Calculated properties

We ran r²SCAN on Heusler CuAuZn2 [#225] and found that its energy of formation is -0.2 eV/atom.
When the (110) facet of Cd16Be7RhO24 [#1] is calculated with r²SCAN, the surface energy is 1.1 J/m2.
When Ti4BeN2 [#63] is calculated with PBEsol, the energy of formation is -1.3 eV/atom.
We ran r2SCAN+rVV10 on a neutral vacancy on the sulfur sublattice in Ag2MgSiS4 [#7] and found that its change of the net moment by a vacancy is 0.00 μB.
When Hf2CoCuSn2 [#115] is calculated with r²SCAN, the energy of formation is -0.4 eV/atom.
We ran RPBE on the (111) surface of L12 TiIr3 [Pm-3m] and found that its adsorption energy of O by RPBE is -0.34 eV, its adsorption energy of N by RPBE is -1.08 eV and its adsorption energy of N less that of O by RPBE is -0.738 eV.
We ran r²SCAN on Co5Al3 [Cmmm] and found that its energy of formation is -0.4 eV/atom.
When Ag2SiS3 [#14] is calculated with G₀W₀@r2SCAN (with r2SCAN's spin-orbit coupling added), the computed least direct gap by G0W0 with spin-orbit coupling is 2.82 eV and the computed excess of the least direct gap over the band gap by G0W0 with spin-orbit coupling is 0.20 eV.
We ran r2SCAN+rVV10 on the (102) surface of ErZnAsO [P4/nmm] (remark: 4f levels left out) and found that its ionization energy is 3.9 eV.
When the (116) surface of YPd2Si2 [I4/mmm] is calculated with r²SCAN, the surface energy is 1.5 J/m2.
Experimentally, Sr3Ga2As4 (C2/c) has a density of 4.847 g/cm³ (single crystal, 200 K, calculated from X-ray cell). When Sr3Ga2As4 [C2/c] is calculated with r2SCAN+rVV10, the density is 4.85 g/cm³, the energy above competing phases is -8 meV/atom and the cohesive energy is 3.74 eV/atom.
We ran r²SCAN on the (0001) surface of Li2BaMg(PO4)2 [P-3] and found that its ionization energy is 5.4 eV.
We ran r²SCAN on the dilute limit of V doping in YZr2N3 [#139] and found that its heat of solution of V is -0.81 eV, its heat of solution of V at saturation is 0.42 eV and its change of volume by one atom of V is -9.2 Å³.
When SrAu4Cd2 [#139] is calculated with r²SCAN, the energy of formation is -0.5 eV/atom.
We ran r²SCAN on Ca2CuZn2P3 [#194] and found that its bulk modulus is 77 GPa.
We ran r2SCAN+rVV10 on In3AsSe3 [#8] and found that its density is 5.33 g/cm³, its energy above competing phases is 17 meV/atom and its cohesive energy is 3.28 eV/atom.
When the (211) surface of Y3AlN [Pm-3m] is calculated with r²SCAN, the work function is 2.9 eV.
When Ti3Al5 [Pmmm] is calculated with r²SCAN, the energy of formation is -0.5 eV/atom.
When LiNiVO4 (spinel, Fd-3m) is measured, the density is 4.328 g/cm³ (X-ray density). When LiNiVO4 [#74] is calculated with HSE06, the computed least direct gap is 4.31 eV, the density is 4.37 g/cm³ and the energy above competing phases is 3 meV/atom.
We ran r2SCAN+rVV10 on Ba3V2O7 [#139] and found that its energy of formation is -3.0 eV/atom.
When B3 MgS is calculated with derived from HSE06, and from the study of self-trapping (r2SCAN+rVV10, with the carrier's self-interaction removed), with any spin-orbit correction, the computed band gap, with any spin-orbit shift, less the depth of the self-trapped hole's level is 3.77 eV.
We ran r²SCAN on the (110) surface of LiRhGa2 [Fm-3m] and found that its work function is 3.9 eV.
As measured, K3Ag3As2 (R-3m) has a volume of 27.64 Å³/atom (diffraction). We ran HSE06 on K3Ag3As2 [#166] and found that its volume is 29 Å³/atom.
We ran derived from HSE06, and from the study of self-trapping (r2SCAN, with the carrier's self-interaction removed), with any spin-orbit correction on Ti3GeO8 [#21] and found that its computed band gap, with any spin-orbit shift, less the depth of the self-trapped hole's level is 2.39 eV.
In experiments on HfSiO4 (I41/amd), the formation enthalpy is -2050 kJ/mol (powder, 298 K, drop solution calorimetry). When zircon-type HfSiO4 is calculated with r²SCAN, the energy of formation is -3.5 eV/atom.
We ran RPBE on Mg17Al11Si [#8] and found that its adsorption energy of H by RPBE is -0.12 eV, its adsorption energy of O by RPBE is -1.81 eV and its adsorption energy of H less that of O by RPBE is 1.69 eV.
We ran HSE06 with spin-orbit coupling where it matters, at 300 K on Bi2Ge2O7 [C2/m] and found that its density-of-states mass of the electrons in HSE06 is 0.58 mₑ.
We ran r2SCANh on LiAg15Al16Se8S24 [#1] and found that its volume is 22 Å³/atom.
We ran r2SCAN+rVV10 on Mn2Te3O8 [C2/c] and found that its energy of formation is -1.4 eV/atom.
We ran r²SCAN on the (210) facet of BiCuS [#62] and found that its ionization energy is 4.4 eV.
When MgB2O4 [#15] is calculated with HSE06, the computed band gap is 8.8 eV.
We ran r²SCAN on SrBi2Ta2O9 [#139] (remark: no self-trapped carrier was found) and found that its electron self-trapping energy is 0.00 eV.